## VIr3 (Pm-3m)
HSE06 results
electronic density of states near the Fermi level (within about 0.2 eV): 0.345 states/eV per atom
average Fermi velocity: 6.519 10⁵ m/s

## T′-phase La2CuO4, -2.25% biaxial strain parallel to (100)
MS1 results
electronic density of states near the Fermi level (within about 0.2 eV): 0.106 states/eV per atom
elastic strain energy: 9.916 meV/atom
mean in-plane stress σ∥ (positive = tensile): -5.070 GPa

## TaPtCu (P-6m2)
r²SCAN results
ρ0λ within the basal plane: 10.76 10⁻¹⁶ Ω m²
c-axis resistivity–mean free path product: 6.289 10⁻¹⁶ Ω m²

## ordered IrGa0.5Al0.5 (P4/mmm)
vdW-DF-cx results
remark: without LO-TO splitting
highest phonon wavenumber at q = 0 (without LO–TO splitting): 370 1/cm

## Ta3Nb3As3Sb2P (C2), -2.25% biaxial strain in the (001) plane, other dimensions held
r²SCAN results
remark: without LO-TO splitting
highest phonon wavenumber at q = 0 (without LO–TO splitting): 360 1/cm

## W2IrCo (I4/mmm)
MACE-MPA-0 (machine-learned potential) results
lowest optical-branch frequency at the BZ center (negative for an imaginary mode): 114.3 1/cm

## ordered CdS0.75Te0.25 (Cm), -1.5% uniaxial deformation along [100], cell otherwise fixed
LDA results
calculated minimum direct band gap: 0.308 eV

## ScAuAg (I4mm), +2% uniaxial strain along [110], other dimensions held
r²SCAN results
lowest optical-branch frequency at the BZ center (negative for an imaginary mode): 95.89 1/cm

## CaPtMnSi2 (I-4m2)
HSE06 results
magnetization M: 0.76 Bohr magnetons per atom

## SnZn3Se3Te (P3m1)
r²SCAN results
remark: without LO-TO splitting
highest phonon wavenumber at q = 0 (without LO–TO splitting): 215 1/cm

## AgInBr4 (I-4), P = 3 GPa
HSE06 results
a-axis lattice constant: 5.657 Å
cell parameter along the c axis: 11.17 Å
density: 5.039 g/cm³
mean nearest-neighbour distance: 2.532 Å
average nearest-neighbor distance at the 2-coordinate Br site: 2.577 Å

## TiGeSi (P4/mmm)
LDA results
electronic density of states near the Fermi level (within about 0.2 eV): 0.839 states/eV per atom

## zinc-blende InP (F-43m), +5.4% shear strain between [001] and [110]
vdW-DF-cx results
remark: without LO-TO splitting
highest phonon wavenumber at q = 0 (without LO–TO splitting): 301 1/cm
expt.: unstrained InP (zinc blende (B3), F-43m): highest zone-centre phonon 306.9 cm⁻¹ (confocal micro-Raman)

## Cu3Au-type Mn3Ge
HSE06 results
remark: doubtful
atomic volume: 16.7 Å³ per atom

## Pb2TiNbO6 (P4/mmm)
HSE06 results
calculated energy gap: 0.00 eV

## SrLaAsS (R3m)
r²SCAN results
calculated minimum direct band gap: 1.310 eV

## HfZrSi (P4/nmm)
PBEsol results
calculated energy gap: 0.00 eV

## ZnGeO3 (Amm2)
PBE0+SOC results
remark: without LO-TO splitting
highest phonon wavenumber at q = 0 (without LO–TO splitting): 864 1/cm

## Li2InAlSe4 (I-4)
PET-MAD-S 1.6 (machine-learned potential) results
bulk elastic modulus: 36 GPa

## Ruddlesden–Popper Sr3Ti2O7 (I4/mmm), +2.25% shear strain between [100] and [001]
r²SCAN results
lowest optical-branch frequency at the BZ center (negative for an imaginary mode): 85.88 1/cm
orientationally averaged electronic relative permittivity εr,∞: 4.906
long-wavelength index of refraction (isotropic average): 2.215
expt.: unstrained Sr3Ti2O7 (I4/mmm): electronic permittivity 4.7 (powder, infrared reflectivity fit)

## Mg2TaN3 (C2/m)
PET-OMAD-S (machine-learned potential) results
isotropic shear modulus μ (Hill approximation): 138.7 GPa
Hill-averaged Young's modulus: 333.9 GPa
Poisson's ratio νH in the Hill approximation: 0.204
polycrystalline longitudinal elastic wave velocity vl: 7.165 km/s
polycrystalline transverse sound velocity: 4.368 km/s
θD^el: 659.3 K

## Ca2AuBi (Fm-3m), -0.75% biaxial strain parallel to (001)
HSE06 results
elastic strain energy: 1.047 meV/atom
mean in-plane stress σ∥ (positive = tensile): -0.819 GPa

## ScZr4Ga (Cmmm)
PBEsol results
bulk elastic modulus: 91 GPa

## Al2CO (R-3m)
WC results
heat of formation: -1.30 eV per atom